When Heusler FeCo2In [Fm-3m] (+2% uniaxial strain along [111]) is calculated with PET-OMat-S (machine-learned potential), the cell volume per atom is 13.4 Å³ per atom. Experiment gives unstrained FeCo2In (Fm-3m) a volume of 11.67 Å³/atom (diffraction).